First-principles data

At the rVV10 level, CH<sub>6</sub>F<sub>6</sub>N<sub>3</sub>P (R-3m, #166) shows a cell volume per atom of 9.2 A^3/atom. Experimentally, it has a volume of 9.95 Å³/atom (diffraction). At the PET-OMAD-S (machine-learned potential) level, AlGaPSb (P2/m, #10) shows a G<sub>Hill</sub> of 23.02 GPa, a Hill-averaged Young's modulus of 60.49 GPa, a ν<sub>VRH</sub> of 0.314, a Vickers hardness predicted by an empirical model of 3.476 GPa, a v<sub>L</sub> (polycrystal) of 4.498 km/s and a S-wave velocity of the polycrystalline material of 2.342 km/s. According to PBEsol, CoIr<sub>9</sub>Ru<sub>2</sub> (P4/mmm, #123) (-2.4% biaxial strain in the (001) plane) (remark: doubtful) has a net spin moment of 0.04 μ_B/atom. According to r2SCAN-L, Cu2HgSiSSe3 (Cm) (remark: doubtful: it includes the strain energy of another functional's geometry) has a formation energy per atom of -0.33 eV atom⁻¹. According to PBEsol, Cd<sub>5</sub>TiSc<sub>4</sub> (P4/mmm, #123) has a cell length a of 3.451 angstrom, a c-axis length of 17.23 angstrom, a calculated density of 6.392 g/cm³, an average distance from each atom to its closest neighbor of 2.975 angstrom, a min. Cd–1NN distance of 2.897 angstrom and a longest Cd–neighbour distance in the first coordination sphere of 3.514 angstrom. At the PET-OMAD-S (machine-learned potential) level, Hg<sub>2</sub>PbSe<sub>2</sub>Te (P3m1, #156) shows a formation energy per atom of -0.19 eV atom⁻¹. According to r2SCAN+D3(BJ), C<sub>5</sub>H<sub>9</sub>NO<sub>6</sub>S (P-1, #2) (+3% uniaxial strain along [001], other dimensions held) (remark: doubtful) has an electron band mass of 4.84 m0. According to PBEsol, Hf<sub>2</sub>SiGeO<sub>8</sub> (Cmmm, #65) has a minimum optical phonon frequency ω<sub>min</sub> at the Γ point (imaginary modes negative) of 59.24 cm-1. At the HSEsol level, TaWCo3Cu (R3m) shows a cell volume per atom of 12.7 A^3/atom. At the LDA (VWN) level, Re7Fe (Fm-3m) (on the lattice of Mn7Fe) shows a net spin moment of 0.00 μ_B/atom. According to HSE06, ZnCdSiO<sub>4</sub> (P2/m, #10) has a calculated min. direct gap of 3.163 eV and a median optical transition energy E<sub>med</sub> of 11.87 eV. At the r²SCAN level, NbTaAgSb<sub>3</sub> (I2<sub>1</sub>2<sub>1</sub>2<sub>1</sub>, #24) shows a formation energy per atom of -0.05 eV atom⁻¹. At the PBEsol level, Pd<sub>8</sub>Cr (I4/mmm, #139) (spins ferromagnetic) shows a compression modulus of 198 GPa. According to PBEsol, SrBaO<sub>2</sub> (P-6m2, #187) has a static relative permittivity of 18.6. According to rev-vdW-DF2, Al<sub>3</sub>AuIn<sub>3</sub>Ge<sub>2</sub> (P-62m, #189) (remark: doubtful) has an electronic DOS in a window of about ±0.2 eV centered on the Fermi energy of 0.372 states/eV per atom. At the LDA level, Hf<sub>2</sub>BAs (Cmcm, #63) shows an electronic DOS in a window of about ±0.2 eV centered on the Fermi energy of 0.352 states/eV per atom. At the r2SCAN+rVV10 level, SrCa3Ni4 (P3m1) shows an electronic DOS in a window of about ±0.2 eV centered on the Fermi energy of 0.647 states/eV per atom, a degree of spin polarisation around E<sub>F</sub> of 17.65 % and a maximum local spin moment of 0.185 Bohr magnetons. At the MS-B86bl level, FeRuNaP2 (I-4m2, tetragonal) shows a formation energy per atom of -0.43 eV atom⁻¹. At the SevenNet-0 (machine-learned potential) level, GeO<sub>2</sub> (C2/m, #12) (-0.5% uniaxial strain along [001]) shows a cell volume per atom of 22.1 A^3/atom. When unstrained GeO2 (P42/mnm) is measured, the volume is 9.21 Å³/atom (diffraction). At the PBEsol level, HgZnCdMgTe<sub>4</sub> (Pmm2, #25) shows a G<sub>Hill</sub> of 14.90 GPa, a Hill-averaged Young's modulus of 40.02 GPa, a ν<sub>VRH</sub> of 0.343, a v<sub>L</sub> (polycrystal) of 3.270 km/s and a S-wave velocity of the polycrystalline material of 1.599 km/s. At the r²SCAN level, HgTa2O6 (P42/mnm) (-3% biaxial strain in the (001) plane) shows a cell volume per atom of 12.5 A^3/atom. At the r²SCAN level, MgV2ZrO6 (R3) (spins ferromagnetic) shows a cell volume per atom of 10.8 A^3/atom. At the LDA (VWN) level, Ru<sub>2</sub>ScSb<sub>2</sub> (I4/mmm, #139) shows an electronic DOS in a window of about ±0.2 eV centered on the Fermi energy of 0.570 states/eV per atom. According to PBEsol, cubic PbVO3 (Pm-3m) has a cell volume per atom of 11.5 A^3/atom. When PbVO3 (P4mm) is measured, the volume is 13.49 Å³/atom (293 K, diffraction). According to r²SCAN, TiZrSr<sub>2</sub>O<sub>6</sub> (Fm-3m, #225) (remark: doubtful) has a hole effective mass m<sub>h</sub>* harmonically averaged over directions of 1.237 m0. According to r2SCAN+rVV10, MnS<sub>6</sub>F<sub>2</sub> (C2/m, #12) (spins alternating (110) planes) has a net spin moment of 0.00 μ_B/atom. According to HSE06+BSE, Mg<sub>3</sub>CdO<sub>4</sub> (Pmm2, #25) has an E<sub>b</sub> (lowest direct exciton) of 0.575 eV, an E<sub>opt</sub> (first bright exciton) of 2.731 eV, a spectral reflectance at 589 nm of 11.40 % and a refractive index at 589 nm of 2.019. At the PET-OMat-S (machine-learned potential) level, Hg<sub>4</sub>BeSe<sub>5</sub> (I-4, #82) shows a cell volume per atom of 27.4 A^3/atom. At the HSE06 level, As<sub>2</sub>O<sub>3</sub> (P6<sub>3</sub>mc, #186) (at 12 GPa) shows a calculated min. direct gap of 2.313 eV and a median optical transition energy E<sub>med</sub> of 6.380 eV. As measured, As2O3 (monoclinic, P21/c) at ambient pressure has a band gap of 4.0 eV. At the HSE06+D3(BJ) level, C<sub>9</sub>H<sub>4</sub>Cl<sub>3</sub>IO (P-1, #2) shows a calculated min. direct gap of 4.448 eV and a hole effective mass m<sub>h</sub>* harmonically averaged over directions of 2.372 m0. At the PET-MAD-S 1.6 (machine-learned potential) level, Ga<sub>2</sub>Rh<sub>2</sub>ZrHfMg<sub>2</sub> (Fmm2, #42) shows a formation energy per atom of -0.55 eV atom⁻¹. At the HSE06 level, Pb2Sn6Se7S (Cm) (+2% biaxial strain in the (010) plane) shows a calculated band gap E<sub>g</sub> of 0.80 eV.